First-principles data

α-AlPO4 by HSE06@PBE => theoretical smallest direct gap 7.702 eV
GeS, sheet, +0.8% uniaxial strain in its plane, at right angles to a shortest lattice vector by DFT (PBEsol) => theoretical smallest direct gap 1.431 eV
BiSeBr (space group Pnma, orthorhombic) by PBE+D3(BJ) => theoretical smallest direct gap 1.607 eV; vs experiment: BiSeBr (Pnma): smallest direct gap = 1.54 eV (film, room-temperature photoluminescence peak)
Al6P5As (space group P3m1), -1% biaxial strain in the (0001) plane by HSE06@PBE => theoretical smallest direct gap 2.978 eV
B4SbAs2P (space group P-42m, tetragonal) by r2SCAN meta-GGA => theoretical smallest direct gap 1.168 eV
BaSrZr2O6 (space group Pmm2, orthorhombic) by HSE06@PBE => theoretical smallest direct gap 5.451 eV
B1 KCl, -2.4% biaxial strain in the (001) plane by DFT (PBEsol) => theoretical smallest direct gap 5.197 eV; vs experiment: unstrained KCl (rocksalt, Fm-3m): band gap = 8.6 eV (80 K, direct, Γ15(3/2)-Γ1 interband threshold, optical absorption)
W3MoO12 (space group P4, tetragonal), -2% biaxial strain in the (100) plane by PBE0@PBE => theoretical smallest direct gap 3.035 eV